Computed values

Formula & Symmetry & Case & Method & Remark & Result & experiment \\
\hline
Al3GaN2P2 & Pm, no. 6 & - & MACE-MPA-0 (machine-learned potential) & - & θ_D from the mean sound velocity 528.0 K & - \\
Al2InN6Sc3 & P-3m1, no. 164 & - & r²SCAN & - & theoretical density 5.083 g/cm³; mean NN distance 2.170 angstrom; cell length a 3.113 angstrom; unit-cell edge length c 15.09 angstrom; average of the 6 shortest interatomic distances from the In site 2.275 angstrom & - \\
RbMgBiBr6 & P312 & - & GGA-PBEsol & - & volume 37.0 A^3/atom & - \\
3R-MoS2 & - & shear strain of +2.4% between the [1-100] and [0001] directions & GFN1-xTB (tight binding) & doubtful: it relaxed to a cell whose proportions differ from the given one's by over 8% & strain energy E_s 0.325 meV atom⁻¹; tangential stress 0.255 GPa & - \\
Cl2GaI3Na4 & Cm, no. 8 & - & PET-MAD-S 1.6 (machine-learned potential) & - & bulk modulus B_0 19 GPa & - \\
AuSbSe2 & R-3m, no. 166 & - & r²SCAN & - & harmonic mean of the directional hole effective masses 0.522 m_0 & - \\
In3Ir2 & P-3m1, no. 164 & - & MACE-MPA-0 (machine-learned potential) & - & E_f -0.15 eV atom⁻¹ & - \\
AlCl2GaO2 & Pmm2, no. 25 & - & LDA & - & electron effective mass m* 0.43 m_0 & - \\
As2BiY3 & P-3m1, no. 164 & - & MACE-MPA-0 (machine-learned potential) & - & E_f -1.32 eV atom⁻¹ & - \\
Cd2PtAg & P4/mmm & - & r²SCAN & - & ρλ along the c-axis 16.46 10⁻¹⁶ Ω m² & - \\
Rb2SeCl4IBr & I4mm & - & GGA-PBEsol & - & volume 30.7 A^3/atom & - \\
AlAu2 & P-62m, no. 189 & - & r2SCAN-L & - & DOS near E_F (about ±0.2 eV) 0.313 states/eV per atom & - \\
L12 Fe3Ga & - & shear strain of +3% between the [001] and [110] directions & HSE06 & - & lowest optical-branch frequency at the BZ center (negative for an imaginary mode) 189.0 cm⁻¹ & - \\
Ag3Ga & Pm-3m, no. 221 & - & SCAN & - & DOS near E_F (about ±0.2 eV) 0.310 states/eV per atom; average Fermi velocity 11.59 10⁵ m/s & - \\
eta-Mn3N2 & - & under uniaxial strain of -2.4% in the [001] direction, other dimensions fixed & r²SCAN & - & DOS near E_F (about ±0.4 eV) 0.316 states/eV per atom; ω_max(Γ) of the simulation cell 696.5 cm⁻¹; maximum local spin moment 3.474 μ_B & unstrained Mn3N2 (I4/mmm): ordered moment 3.4 μB (for Mn, 11 K, neutron powder diffraction) \\
γ-GaSe & R3m, no. 160 & - & r2SCAN+D3(BJ) & - & E_f -0.68 eV atom⁻¹ & GaSe (phase not stated): formation enthalpy -38.5 kcal/mol (298 K) \\
B4Rh2Ta & Immm, no. 71 & - & SCAN+rVV10 & doubtful: it includes the strain energy of another functional's geometry & E_f -0.54 eV atom⁻¹ & - \\
La4Lu3O12Sc & P-1, no. 2 & - & HSE06 & - & ω_max(Γ) of the simulation cell 646.6 cm⁻¹; mixing enthalpy with respect to Pnma LaLuO3 and Pnma LaScO3 6.697 meV atom⁻¹ & - \\
MoPtTaZn & Pmmm, no. 47 & - & r²SCAN & - & calculated electronic band gap 0.00 eV & - \\
BiIn2LaS3Te & Pm, no. 6 & - & GGA-PBEsol & - & E_f -0.82 eV atom⁻¹ & - \\
SrZn2 & Imma & on the lattice of SrAl2 & GGA-PBEsol & doubtful & unscreened plasma energy averaged over polarisation directions 3.599 eV & - \\
Al3AsNP & Imm2, no. 44 & uniaxially strained by -1% along [010] & LAK & - & strain energy E_s 0.979 meV atom⁻¹; uniaxial tensile stress (negative in compression) -1.700 GPa & - \\
CaLaNi2Si4 & Amm2, no. 38 & +3% biaxial strain parallel to (100) & HSE06 & - & DOS near E_F (about ±0.2 eV) 0.322 states/eV per atom; strain energy E_s 18.63 meV atom⁻¹; direction-averaged in-plane stress σ_ip (positive for tension) 5.282 GPa & - \\
FeLuO6Sr2 & Fm-3m, no. 225 & - & LAK & not the ground state & volume 13.0 A^3/atom & - \\
Au2LaTiZn & I-4m2, no. 119 & - & LDA & - & calculated electronic band gap 0.00 eV & - \\
BrF2IO2Sn4 & Cmm2, no. 35 & - & GGA-PBEsol & - & transverse acoustic velocity v_T in polycrystalline form 1.686 km/s; θ_D from the mean sound velocity 204.6 K & - \\
AgC2N3 & Pnma, no. 62 & +2% biaxial strain parallel to (001) & r²SCAN & - & cell length a 16.36 angstrom; unit cell dimension b 3.611 angstrom; unit-cell edge length c 6.069 angstrom; theoretical density 3.221 g/cm³; mean NN distance 1.339 angstrom; distance from carbon to the closest atom in its first coordination shell 1.167 angstrom & AgC2N3 (Pnma): a = 16.133, b = 3.612, c = 5.983 Å (diffraction, on the paper's own axes) \\
MgTaCo2 & P4/mmm & +1.6% biaxial strain in the (001) plane & r2SCAN+rVV10 & - & magnetic moment per atom 0.33 μ_B/atom & - \\
In4Ni3Pd & Im-3m, no. 229 & - & LDA & - & volume 15.1 A^3/atom & - \\
In2K & Imma, no. 74 & - & r²SCAN & - & lowest optical-branch frequency at the BZ center (negative for an imaginary mode) 57.50 cm⁻¹ & - \\
Cu2RuZr & P4/mmm, no. 123 & - & PET-OMat-S (machine-learned potential) & - & volume 14.7 A^3/atom & - \\
NaHF2 & Pnnm & - & QSGW & - & calculated electronic band gap 14.02 eV & - \\